First-principles data

r²SCAN+rVV10 gives Ag1 Ga1 Se1 Te1 [No. 24] a shear modulus of elasticity of 16 GPa and a Young's modulus of 43 GPa.
r2SCAN predicts that HfTaC2 [I41/amd] has a shear modulus of elasticity of 220 GPa and a Young's modulus of 528 GPa. Measurements on HfTaC2 (alloy, Fm-3m) find a Young's modulus of 523.8 GPa.
r2SCAN predicts that CdZnSi2P4 [I-4] has a shear modulus of elasticity of 50 GPa and a Young's modulus of 126 GPa.
r²SCAN+rVV10 predicts that AgBi3 [R-3m] has a shear modulus of elasticity of 16 GPa and a Young's modulus of 45 GPa.
r2SCAN gives zirconium ruthenium oxide (Zr3RuO) [No. 62] a shear modulus of elasticity of 74 GPa and a Young's modulus of 193 GPa.
r²SCAN+rVV10 predicts that PbGa2O4 [Ama2] has a shear modulus of elasticity of 35 GPa and a Young's modulus of 90 GPa.
r²SCAN+U predicts that copper magnesium vanadium oxide (Cu4Mg2V6O21) [No. 1] has a shear modulus of elasticity of 32 GPa and a Young's modulus of 84 GPa.
r2SCAN gives D03 TaW3 a shear modulus of elasticity of 125 GPa and a Young's modulus of 329 GPa.